Ba5Bi2O9(O2) (C2) by DFT-HSE06 => calculated least direct gap 2.66 eV, calculated band gap with spin-orbit coupling 2.70 eV, calculated least direct gap with spin-orbit coupling 2.70 eV
Na2FeSe2 (Ibam) by DFT-HSE06 => calculated least direct gap 2.12 eV
C18H10FeN6Ni (#58) by r²SCAN+rVV10 => calculated least direct gap 2.05 eV
NdSeCl (#62) by DFT-HSE06 (remark: 4f levels left out) => calculated least direct gap 3.19 eV
CuAlI2Br2 (C2) by DFT-HSE06 => calculated least direct gap 3.96 eV, calculated band gap with spin-orbit coupling 3.81 eV, calculated least direct gap with spin-orbit coupling 3.83 eV
KAg3Se2 (#12) by DFT-HSE06 => calculated least direct gap 0.84 eV, calculated band gap with spin-orbit coupling 0.74 eV; vs experiment: band gap = 1.0 eV (powder, UV-vis spectroscopy)
baddeleyite-type NbON by GW (G0W0 from r²SCAN) => calculated least direct gap 2.66 eV, quasiparticle weight at valence top 0.76, quasiparticle weight at conduction bottom 0.78, calculated band gap with spin-orbit coupling 2.49 eV, calculated least direct gap with spin-orbit coupling 2.66 eV; vs experiment: NbON (P21/c): band gap = 2.1 eV (film)
ordered Ga1.5Al0.5O3 (#2) by GW (G0W0 from r²SCAN) => calculated least direct gap 5.57 eV, quasiparticle weight at valence top 0.79, quasiparticle weight at conduction bottom 0.85, calculated band gap with spin-orbit coupling 5.54 eV, calculated least direct gap with spin-orbit coupling 5.57 eV; vs experiment: Ga1.5Al0.5O3 (alloy, monoclinic beta, C2/m): band gap = 5.15 eV (film, XPS energy loss onset)